Task: estimate the DFT (PBE) result for ZrHfCN (R3m) (keeping the ZrTaCN lattice).
Answer: density of states within about 0.2 eV of the Fermi level 0.231 states/eV per atom and mean Fermi velocity 8.672 10⁵ m/s

Task: estimate the r2SCAN+SOC result for MoZrN₂ (P-6m2) (keeping the HfZrN₂ lattice).
Answer: density of states within about 0.2 eV of the Fermi level 0.675 states/eV per atom

Task: estimate the DFT (PBEsol) result for a nanosheet of FeS.
Answer: density of states within about 0.2 eV of the Fermi level 0.503 states/eV per atom and mean in-plane Young's modulus of the sheet 83.74 N/m

Task: estimate the DFT (PBE) result for SiGa (I-4m2) (on the lattice of SiSn).
Answer: density of states within about 0.2 eV of the Fermi level 0.581 states/eV per atom and mean Fermi velocity 9.197 10⁵ m/s

Q: What does DFT (PBEsol) give for Co₂AgAl₃ (Cm)?
A: The density of states within about 0.2 eV of the Fermi level is 0.538 states/eV per atom.

Q: What does DFT (LDA) give for Ru ((10-10) biaxial strain, ε = -0.75%)?
A: The density of states within about 0.2 eV of the Fermi level is 0.755 states/eV per atom, the mean Fermi velocity is 6.858 10⁵ m/s, the energy relative to the unstrained cell is 4.167 meV/atom and the mean in-plane stress, positive in tension is -6.043 GPa.

Task: estimate the DFT (PBE) result for TiCrN₂ (P4/mmm).
Answer: density of states within about 0.2 eV of the Fermi level 0.343 states/eV per atom, mean Fermi velocity 5.406 10⁵ m/s, spin polarisation near the Fermi level -14.21 % and largest spin moment on one atom 2.312 μB

Q: What does r2SCAN+D3(BJ) give for TaPtS₄ (P2/m) (under 1 GPa)?
A: The density of states within about 0.2 eV of the Fermi level is 0.533 states/eV per atom.

Q: What does DFT (PBE) give for RuTiAl2 (Fm-3m)?
A: The density of states within about 0.2 eV of the Fermi level is 0.986 states/eV per atom, the mean Fermi velocity is 2.512 10⁵ m/s, the spin polarisation near the Fermi level is 61.74 % and the largest spin moment on one atom is 0.349 μB.

Q: What does DFT (PBEsol) give for a nanosheet of HfPtZr₂Te₈?
A: The density of states within about 0.2 eV of the Fermi level is 0.341 states/eV per atom.

Q: What does DFT (PBEsol) give for TiPdSi₂ (Pmc2₁) ((001)-plane biaxial strain: +3%, cell clamped out of plane) (remark: doubtful: the average over energy may be far from the value at the Fermi level itself, and can even change the other way)?
A: The density of states within about 0.2 eV of the Fermi level is 0.442 states/eV per atom.

Task: estimate the DFT (r2SCAN) result for B1-MoN (Fm-3m).
Answer: density of states within about 0.2 eV of the Fermi level 0.832 states/eV per atom

Q: What does optB88-vdW give for ordered MnS₀.₅Te₀.₅ (P3m1) (remark: doubtful)?
A: The density of states within about 0.2 eV of the Fermi level is 0.122 states/eV per atom.

Task: estimate the SCAN result for PtPdSi (F-43m).
Answer: density of states within about 0.2 eV of the Fermi level 0.446 states/eV per atom and mean Fermi velocity 6.522 10⁵ m/s

Task: estimate the WC result for CoNi3Si4 (Pm) (at 4 GPa).
Answer: density of states within about 0.2 eV of the Fermi level 0.287 states/eV per atom

Task: estimate the DFT (r2SCAN) result for TaVS₅ (Pm) (under 10 GPa).
Answer: density of states within about 0.2 eV of the Fermi level 0.490 states/eV per atom

Task: estimate the DFT (r2SCAN) result for PbBi2RuO6 (Pmm2).
Answer: density of states within about 0.2 eV of the Fermi level 0.176 states/eV per atom

Task: estimate the DFT (PBEsol) result for TiSi (Cmmm) ((100) biaxial strain, ε = +1.2%).
Answer: density of states within about 0.2 eV of the Fermi level 0.573 states/eV per atom, energy relative to the unstrained cell 2.253 meV/atom and mean in-plane stress, positive in tension 2.201 GPa

Task: estimate the DFT (r2SCAN) result for SnGe (Pmma) (at 6 GPa) (remark: doubtful).
Answer: density of states within about 0.2 eV of the Fermi level 0.036 states/eV per atom

Task: estimate the DFT (PBEsol) result for HfTiCSi (Pmn2₁) ((001) biaxial strain, ε = -1.2%).
Answer: density of states within about 0.2 eV of the Fermi level 0.329 states/eV per atom, energy relative to the unstrained cell 5.038 meV/atom and mean in-plane stress, positive in tension -5.061 GPa

Q: What does MS2 give for IrNi3Si4 (Pm)?
A: The density of states within about 0.2 eV of the Fermi level is 0.258 states/eV per atom.

Q: What does DFT (PBE) give for PtCo2Ni (P3m1)?
A: The density of states within about 0.2 eV of the Fermi level is 0.856 states/eV per atom, the mean Fermi velocity is 3.622 10⁵ m/s, the spin polarisation near the Fermi level is -59.83 % and the largest spin moment on one atom is 1.818 μB.

Q: What does DFT (PBE) give for Nb₃Ir (Pm-3n)?
A: The density of states within about 0.2 eV of the Fermi level is 0.663 states/eV per atom.

Task: estimate the DFT (r2SCAN) result for diamond cubic Sn.
Answer: density of states within about 0.2 eV of the Fermi level 0.023 states/eV per atom

Q: What does DFT (LDA) give for Sr₂TiRuO₆ (P4/mmm) ((001) biaxial strain, ε = +2.4%)?
A: The density of states within about 0.2 eV of the Fermi level is 0.431 states/eV per atom.

Q: What does rVV10 give for HfRuN₂ (P-6m2) (keeping the HfZrN₂ lattice)?
A: The density of states within about 0.2 eV of the Fermi level is 0.902 states/eV per atom.

Task: estimate the DFT (PBEsol) result for LaPd2P2 (I4/mmm) (+1.2% biaxial strain in the (001) plane).
Answer: density of states within about 0.2 eV of the Fermi level 0.310 states/eV per atom, energy relative to the unstrained cell 2.610 meV/atom and mean in-plane stress, positive in tension 1.980 GPa

Task: estimate the DFT (PBE) result for CuMnO2 (C2/m) (+5.4% shear strain between [001] and [010]) (remark: not the ground state).
Answer: density of states within about 0.2 eV of the Fermi level 0.077 states/eV per atom, spin polarisation near the Fermi level 99.54 %, largest spin moment on one atom 3.724 μB, energy relative to the unstrained cell 2.300 meV/atom and shear stress 1.165 GPa
In the lab, unstrained CuMnO2 (C2/m) shows an ordered moment of 3.03 μB (for Mn, 4 K, neutron powder diffraction).

Task: estimate the vdW-DF-C09 result for Ta₃Mg (Pm-3n).
Answer: density of states within about 0.2 eV of the Fermi level 1.338 states/eV per atom

Task: estimate the r2SCAN+rVV10 result for a nanosheet of VGe₂As (both in-plane lattice constants changed by +1%).
Answer: density of states within about 0.2 eV of the Fermi level 0.399 states/eV per atom

Q: What does DFT (PBEsol) give for HfZr3N4 (Cmmm) (+2.25% shear strain between [100] and [001])?
A: The density of states within about 0.2 eV of the Fermi level is 0.331 states/eV per atom, the energy relative to the unstrained cell is 4.503 meV/atom and the shear stress is 5.502 GPa.

Task: estimate the DFT (r2SCAN) result for t-PtBi₂ ((0001) biaxial strain, ε = -1%).
Answer: density of states within about 0.2 eV of the Fermi level 0.354 states/eV per atom